First-principles data

At the r²SCAN+rVV10 level, Cu1 Pb3 Zr5 (P63/mcm) shows a bulk modulus B_0 of 114 GPa.

According to r²SCAN, HfFeGe (P-62m) has a bulk modulus B_0 of 146 GPa.

According to r²SCAN, Ga3 Ge6 Ni13 (P3121) has a bulk modulus B_0 of 178 GPa.

At the r²SCAN level, Cd1 Hg2 S1 Se2 (Cmc21) shows a bulk modulus B_0 of 53 GPa.

At the r²SCAN level, half-Heusler HfIrSb shows a bulk modulus B_0 of 169 GPa.

According to r²SCAN, Li1 S2 Sm1 (R-3m) has a bulk modulus B_0 of 49 GPa.

According to r²SCAN+rVV10, InGa2AlO6 (P-1) has a bulk modulus B_0 of 173 GPa.

At the r²SCAN+rVV10 level, Bi2 Br9 Cs3 (P-3m1) shows a bulk modulus B_0 of 16 GPa. As measured, it has a bulk modulus of 12.3 GPa (powder).

At the r²SCAN level, Sr2(O2)F2 (C2/m) shows a bulk modulus B_0 of 53 GPa.

At the r²SCAN level, HfZr2C2 (C2/m) shows a bulk modulus B_0 of 168 GPa.

At the r²SCAN+rVV10 level, alpha-P4S4 (C2/c) shows a bulk modulus B_0 of 13 GPa.

According to r²SCAN, CuGa2AsSe2 (Cm) has a bulk modulus B_0 of 68 GPa.

According to r²SCAN, Rb2MnO4 (Pnma) has a bulk modulus B_0 of 29 GPa.

According to r²SCAN, Ca23 Hf4 Mo1 O32 (Cmmm) has a bulk modulus B_0 of 111 GPa.

At the r²SCAN+rVV10 level, Au1 Ga3 Pr1 (I4mm) shows a bulk modulus B_0 of 96 GPa.

According to r²SCAN, BiPtS (P213) has a bulk modulus B_0 of 104 GPa.